DFT results

neodymium indium vanadium nitride NdInVN3 (P4/nmm, tetragonal) by r²SCAN -> formation enthalpy -0.96 eV atom⁻¹
titanium aluminum nitride Ti3AlN (Cmcm, orthorhombic) by r²SCAN -> crystal density 4.44 g cm⁻³, energy relative to the most stable decomposition products -26 meV/atom, energy of cohesion 5.57 eV atom⁻¹, total density of states (TDOS) at EF 0.55 per eV per atom
Pa2GeTe (R-3m, rhombohedral) by r2SCAN+rVV10 -> magnetic moment 0.00 μB/atom
iron palladium sulfide Fe2PdS4 (Pmn21, orthorhombic) by r2SCAN+rVV10 -> formation enthalpy -0.45 eV atom⁻¹
Mn-Pd-Pt compound MnPdPt (Pnma, orthorhombic) by r²SCAN -> shear modulus of elasticity 71 GPa, Young's modulus E 188 GPa
YSiB (P-6m2, hexagonal) by r²SCAN -> atomic volume 15.1 A^3/atom
NiGaSbS4 (Pmc21, orthorhombic) by r2SCAN+rVV10 -> atomic volume 21.9 A^3/atom
Ca5VP4 (Cm) by r²SCAN -> crystal density 2.50 g cm⁻³, energy relative to the most stable decomposition products 71 meV/atom, energy of cohesion 4.06 eV atom⁻¹, total density of states (TDOS) at EF 0.04 per eV per atom
hafnium palladium germanide HfPdGe (Pnma, orthorhombic) by r²SCAN -> compression modulus 169 GPa
GeSb2Se7 (P-1, triclinic) by r2SCAN+rVV10 -> formation enthalpy -0.18 eV atom⁻¹
Hf-Fe-Zn compound HfFeZn2 (Fm-3m, cubic) by r²SCAN -> highest magnetic moment on any atom 2.84 μ_B, spontaneous magnetization 0.00 T, unsigned degree of spin polarisation at EF 0.00 %, ferromagnetic stabilization energy relative to the lowest competing magnetic order -79 meV per magnetic atom
BeInAlSiN4 (Pc, monoclinic), (010)-oriented surface by r²SCAN -> surface energy 1.74 J/m^2
AuSbSe2 (C2/c, monoclinic) by r2SCAN+rVV10 -> atomic volume 26.9 A^3/atom
iron protactinium oxide FePaO4 (I41/amd, tetragonal) by r²SCAN -> crystal density 7.19 g cm⁻³, energy relative to the most stable decomposition products 35 meV/atom, energy of cohesion 6.65 eV atom⁻¹
manganese gallium aluminum telluride MnGaAlTe4 (P-1, triclinic) by r2SCAN+rVV10 -> magnetic moment 0.00 μB/atom
zirconium ruthenium oxide ZrRu2O6 (Pnnm, orthorhombic) by r²SCAN -> formation enthalpy -1.96 eV atom⁻¹
lanthanum cobalt aluminum oxide LaCo2AlO5 (P1, triclinic) by r2SCAN+U -> calculated band gap 0.65 eV
TiO2-II by r²SCAN -> atomic volume 10.2 A^3/atom; vs experiment: TiO2 (P42/mnm): volume 10.41 Å³/atom (diffraction)
VO2 (I-4m2) by r²SCAN -> atomic volume 11.4 A^3/atom; vs experiment: VO2 (P21/c): volume 9.84 Å³/atom (diffraction)
calcium arsenide Ca3As2 (Pnma, orthorhombic) by r²SCAN -> formation enthalpy -1.35 eV atom⁻¹
Ca2MgS3 (C2/m) by r²SCAN -> crystal density 2.62 g cm⁻³, energy relative to the most stable decomposition products 35 meV/atom, energy of cohesion 4.62 eV atom⁻¹
Mn11As4Te5 (Cmme) by r2SCAN+rVV10 -> compression modulus 33 GPa
calcium magnesium telluride CaMg4Te5 (P63/mmc, hexagonal) by r2SCAN+rVV10 -> atomic volume 27.1 A^3/atom
hafnium tungsten nitride Hf3WN6 (P2221, orthorhombic) by r²SCAN -> magnetic moment 0.00 μB/atom